crystal & symmetry & system & theory & remark & effective mass of electrons [m0] & experimental value \\
\hline
B2NP & Pmn21 & - & DFT-r2SCAN & - & 0.61 & - \\
double perovskite NiO$_{6}$Sr$_{2}$W & I4/m & - & DFT-r2SCAN & doubtful & 0.91 & - \\
CaPb2Te3 & Immm & -0.5% uniaxial strain along [010] & BLYP & - & 0.17 & - \\
trigonal As$_{4}$Cu$_{2}$Mg$_{2}$Sr$_{3}$ & P$\bar{3}$m1 & - & DFT-PBEsol & - & 0.63 & - \\
trigonal CdO$_{2}$Sr$_{2}$Te$_{2}$Zn & P3m1 & - & LAK & - & 0.25 & - \\
orthorhombic AgH$_{5}$Mg$_{2}$ & Cmcm & - & DFT-PBEsol & - & 0.55 & - \\
SrTaAsO6 & P312 & - & BLYP & - & 0.60 & - \\
trigonal HgMg$_{2}$S$_{3}$ & P3m1 & - & DFT (LDA) & - & 0.15 & - \\
BaAg2SiO3Se & Cmm2 & - & WC & doubtful: the gap is so narrow that the bands may be inverted & 0.29 & - \\
rhombohedral Ga$_{2}$Se$_{6}$Zn$_{3}$ & R3 & - & DFT-r2SCAN & - & 0.18 & - \\
orthorhombic CdO$_{2}$Sn & Pmm2 & - & rVV10 & - & 0.20 & - \\
AuAlGeSe4 & I-4 & on the lattice of AuAlSiSe4 & TASK & - & 0.21 & - \\
anticotunnite Li$_{2}$O & - & -3% (100) biaxial strain & GLLB-SC & - & 0.85 & - \\
wurtzite SZn & P6$_{3}$mc & applied [1$\bar{1}$00]–[11$\bar{2}$0] shear of +1.2% & DFT-HSE06 & - & 0.20 & unstrained SZn (P63mc): electron mass 0.28 m_e (experimental value quoted from Madelung's 1992 compilation) \\
rhombohedral Al$_{7}$As$_{2}$P$_{5}$ & R3m & - & DFT-PBEsol & - & 0.32 & - \\
RbCrS2O8 & P-3 & - & DFT-PBEsol & doubtful & 6.38 & - \\
orthorhombic Ca$_{2}$HfS$_{4}$ & Pbam & fixed Sr$_{2}$HfS$_{4}$ cell & DFT (LDA) & - & 0.55 & - \\
hexagonal CsNaPdSi$_{2}$ & P$\bar{6}$m2 & - & DFT (LDA) & doubtful: the gap is so narrow that the bands may be inverted & 0.33 & - \\
AgBiSiSe4 & I-4 & - & DFT-HSE06 & - & 0.50 & - \\
Sc2Hg3Sb4 & P-43m & +2.4% uniaxial strain along [110] & DFT-PBEsol & doubtful: the gap is so narrow that the bands may be inverted & 0.44 & - \\
triclinic C$_{4}$H$_{8}$N$_{2}$O$_{2}$S & P$\bar{1}$ & - & HSE06+D3 & doubtful & 3.07 & - \\
tetragonal La$_{2}$Nb$_{2}$O$_{9}$Pb & I4/mmm & fixed BaLa$_{2}$Nb$_{2}$O$_{9}$ cell & DFT-r2SCAN & - & 0.48 & - \\
tetragonal Hf$_{2}$LaNaO$_{6}$ & P4/mmm & - & DFT-PBEsol & doubtful & 0.58 & - \\
Sr4Ga6O12S & I-43m & - & DFT-r2SCAN & - & 0.41 & - \\
ScMnF5 & C2/c & - & DFT-HSE06 & - & 0.70 & - \\
tetragonal BiCaLi & P4/nmm & - & DFT-PBEsol & doubtful & 0.83 & - \\
trigonal Cl$_{6}$CsInZn & P312 & - & DFT-PBEsol & - & 0.70 & - \\
trigonal B$_{2}$CaF$_{8}$ & P$\bar{3}$m1 & - & mBEEF & - & 0.86 & - \\
C6Al2Cl10N2S4 & P-1 & +2% uniaxial strain along [001], other dimensions held & rVV10 & - & 1.99 & - \\
RbCl3 & R-3m & - & TASK & - & 2.79 & - \\
C7H8S & P21 & at 6 GPa & rVV10 & doubtful & 1.69 & - \\
boron subarsenide (AsB$_{6}$) & - & - & DFT (LDA) & - & 0.34 & - \\